DFT results

According to r2SCAN+D3(BJ)-ATM, the (110) tetragonal YScN2 surface (space group I4_1/amd, tetragonal) (16.6-Å-thick slab) has an electron affinity of 2.38 eV.
According to PBEsol, HgSnS (space group P21/m) has a shortest distance between two atoms of 2.640 Å.
According to r2SCAN, the (001) monoclinic FeSbTe surface (space group P2_1/c, monoclinic) (11.7-Å-thick slab) has an electron affinity of 4.72 eV.
At the N12-SX level, rhombohedral Ag3NbSe3Te (space group R3m, rhombohedral) shows a theoretical band gap of 2.06 eV.
At the SCAN+rVV10 level, HgAlBSnO6 (space group R3) shows a volume of 11.7 Å³/atom.
At the PBEsol level, the (11-20) trigonal MgZn2N2 surface (space group P-3m1, trigonal) (5.0-Å-thick slab) shows a surface energy of 1.86 J/m2.
According to LDA, Ba-site K (K_Ba) in tetragonal Ba2NiO4 (space group I4/mmm, tetragonal) (25% K doping) has a density of states within about 0.4 eV of the Fermi level of 0.935 states/eV per atom, a spin polarisation near the Fermi level of -45.93 %, a net spin moment of the cell of 2.684 μB and a largest spin moment on one atom of 0.543 μB.
According to DD-r2SCANH, O-site N (N_O) in cubic Ba2ScAsO6 (space group Fm-3m, cubic) (sublattice concentration 1/24) has a theoretical widest gap near the Fermi level of 3.071 eV, a theoretical gap between filled and empty levels of 0.000 eV, a net spin moment of the cell of 1 μB and a largest spin moment on one atom of 0.711 μB.
At the PBEsol level, a neutral Cu-on-Pt antisite (5-fold site) in Y2Pt3CuGa4 (space group P-4m2) (30-atom cell, from the pure elements) (remark: doubtful: it relaxed to a cell whose proportions differ from the given one's by over 8%) shows a formation energy of 1.29 eV.
According to r2SCAN, the (100) orthorhombic WAg surface (space group Cmme, orthorhombic) (6.3-Å-thick slab) has a mean distance to the nearest neighbour of 2.611 Å, a distance between the film's outermost nuclei of 5.094 Å and a shortest distance between two atoms of 2.461 Å.
At the r2SCAN level, rhombohedral Ca2BiSb (space group R3m, rhombohedral) shows a lattice constant a of 4.932 Å, a lattice constant c of 19.39 Å, a density of 5.012 g/cm³, a mean distance to the nearest neighbour of 3.133 Å and a shortest distance between two atoms of 3.057 Å.
According to r2SCAN, a neutral Nb vacancy (V_Nb) in tetragonal TiNbGa6 (space group P4/mmm, tetragonal) (calculated in a cell of 32 atoms) has a density of states within about 0.4 eV of the Fermi level of 0.277 states/eV per atom.
According to HSE06, a neutral C vacancy (V_C) (site 2 of 3) in rhombohedral Zr4NbC5 (space group R-3m, rhombohedral) (calculated in a cell of 30 atoms) has a density of states within about 0.4 eV of the Fermi level of 0.201 states/eV per atom.
At the r2SCAN+D3(BJ)-ATM level, the (001) orthorhombic IrIn2O6 surface (space group Pnnm, orthorhombic) (13.1-Å-thick slab) shows a density of states within about 0.2 eV of the Fermi level of 0.516 states/eV per atom.
Experimentally, Ca3WO6 (P21/c) has a volume of 12.91 Å³/atom (diffraction). At the PBEsol level, Ca3WO6 (space group R-3) shows a volume of 13.8 Å³/atom.
According to r2SCAN, Pt substituting for Li in Li2MnBr4 (space group Cmmm) (1 in 8) has a net spin moment of the cell of 21 μB and a largest spin moment on one atom of 4.608 μB.
At the r2SCAN level, Hf-site Sc (Sc_Hf) in tetragonal HfPt2Ni (space group P4/mmm, tetragonal) (sublattice concentration 1/8) (remark: doubtful) shows a density of states within about 0.4 eV of the Fermi level of 0.238 states/eV per atom.
At the LDA (VWN) level, an isolated sheet of monoclinic SnGeIn4Te8 (space group C2/m, monoclinic) (2-layer) (remark: doubtful: the gap is so narrow that the bands may be crossed or inverted) shows a theoretical smallest direct gap of 0.233 eV.
According to r2SCAN, Sc14Hf14Ir19Pd2 (space group P-1) (middle pair) has a shortest distance between the two Pd atoms of 4.396 Å.
According to r2SCAN, orthorhombic Bi2As2Se3O4 (space group Amm2, orthorhombic) has a density of 7.057 g/cm³, a mean distance to the nearest neighbour of 2.260 Å, a lattice constant a of 8.090 Å, a lattice constant b of 3.737 Å, a lattice constant c of 13.52 Å and a mean distance from Bi to its 4 nearest neighbours of 2.358 Å.
According to HSE06, orthorhombic LaAl2SnSi (space group Cmcm, orthorhombic) (remark: doubtful: the cell and its end members may not have kept one structure) has an energy of mixing from LaAl2Si2 and LaAl2Sn2 in the I4/mmm structure of 32.76 meV/atom.
According to PBEsol, orthorhombic BaMo2F8 (space group Immm, orthorhombic) (remark: not the ground state) has a shear modulus (Hill average) of 22.98 GPa, a Young's modulus (Hill average) of 59.92 GPa, a largest spin moment on one atom of 1.851 μB, a Poisson's ratio (Hill average) of 0.304, a longitudinal speed of sound in a polycrystal of 4.040 km/s and a transverse speed of sound in a polycrystal of 2.145 km/s.
At the HSE06 level, Mg3RuPd2Sn3 (space group P-62m) shows a theoretical band gap of 0.00 eV.
According to r2SCAN, orthorhombic Ca3FeN3 (space group Cmcm, orthorhombic) has a largest spin moment on one atom of 2.283 μB.
At the r2SCAN+rVV10 level, Al-site Cd (Cd_Al) in orthorhombic GeAl2O4 (space group Ama2, orthorhombic) (sublattice concentration 1/12) shows a net spin moment of the cell of 1 μB and a largest spin moment on one atom of 0.186 μB.
At the optB88-vdW level, La3Ni3Au3Sn5Sb (space group P2) (far pair) (remark: doubtful: it includes the strain energy of another functional's geometry) shows an interaction energy of the pair (negative for attraction) of -0.012 eV.
At the optB88-vdW level, the (10-10) hexagonal Ca6Pd2Ge surface (space group P-62m, hexagonal) (20.1-Å-thick slab) shows a density of states within about 0.2 eV of the Fermi level of 0.780 states/eV per atom.
At the LDA (VWN) level, the (010) orthorhombic RuIrO4 surface (space group Cmmm, orthorhombic) (9.5-Å-thick slab) (remark: doubtful: it includes the strain energy of another functional's geometry) shows a surface energy of 1.76 J/m2.
According to r2SCAN+SOC, the (11-20) rhombohedral KLaSSe surface (space group R3m, rhombohedral) (8.6-Å-thick slab) has an ionization potential of 4.65 eV.
According to r2SCAN+D3(BJ), monoclinic TaPt2Se2S3Te (space group Cm, monoclinic) has a density of 8.254 g/cm³, a mean distance to the nearest neighbour of 2.439 Å, a lattice constant a of 13.18 Å, a lattice constant b of 3.563 Å, a lattice constant c of 8.445 Å and a β of the conventional cell of 104.8 °.
According to r2SCAN+SOC, the (11-20) rhombohedral Zr6AlO surface (space group R-3, rhombohedral) (12.5-Å-thick slab) (remark: doubtful: it includes the strain energy of another functional's geometry) has a surface energy of 2.04 J/m2.
At the PBEsol level, monoclinic Hf2NbVN4 (space group Cm, monoclinic) shows a formation energy of -1.53 eV/atom.